ScTaO4 (Pc)
functional: DFT-LDA
lattice constant a: 4.953 Å
lattice constant b: 5.031 Å
lattice constant c: 5.079 Å
density: 7.707 g/cm³
mean distance to the nearest neighbour: 1.982 Å
β of the conventional cell: 99.29 °

antifluorite Mg2Ge (Fm-3m)
functional: GGA-PBE
lattice constant a: 6.422 Å
density: 3.040 g/cm³
mean distance to the nearest neighbour: 2.781 Å
expt.: a = 6.38 Å (antifluorite, 298 K), density = 3.08 g/cm³ (antifluorite)

Dy2Co17B3 (R-3m)
functional: GGA-PBE
lattice constant a: 8.589 Å
lattice constant c: 12.25 Å

famatinite-type AlGa3As4
functional: r2SCAN meta-GGA
lattice constant a: 5.670 Å
lattice constant c: 11.34 Å
density: 4.882 g/cm³
mean distance to the nearest neighbour: 2.454 Å
shortest distance from As to its first shell of neighbours: 2.453 Å
longest distance from As to its first shell of neighbours: 2.456 Å

tetragonal Zr2HfBa3O9 (P4/mmm, tetragonal), pressurized to 3 GPa
functional: GGA-PBEsol
lattice constant a: 4.154 Å
lattice constant c: 12.46 Å
density: 7.078 g/cm³
mean distance to the nearest neighbour: 2.245 Å
mean distance from the Zr site to its 6 nearest neighbours: 2.080 Å

tetragonal CuLaSrO4 (I4mm, tetragonal)
functional: r2SCAN meta-GGA
lattice constant a: 3.843 Å
lattice constant c: 12.45 Å
density: 6.394 g/cm³
mean distance to the nearest neighbour: 2.107 Å
shortest distance from La to its first shell of neighbours: 2.355 Å
longest distance from La to its first shell of neighbours: 2.734 Å

rhombohedral TaLaMg2O6 (R-3, rhombohedral), (0001)-plane biaxial strain: -2%
functional: GGA-PBEsol
lattice constant a: 5.455 Å
lattice constant c: 14.49 Å
density: 6.197 g/cm³
mean distance to the nearest neighbour: 2.026 Å
shortest distance from La to its first shell of neighbours: 2.375 Å
longest distance from La to its first shell of neighbours: 2.375 Å

hexagonal-diamond Ge
functional: GGA-PBEsol
lattice constant a: 3.999 Å
lattice constant c: 6.585 Å
density: 5.291 g/cm³
mean distance to the nearest neighbour: 2.452 Å
expt.: Ge (P63/mmc): a = 3.986, c = 6.577 Å (nanostructure, synchrotron X-ray diffraction); Ge (diamond, Fd-3m): density = 5.32 g/cm³ (298 K)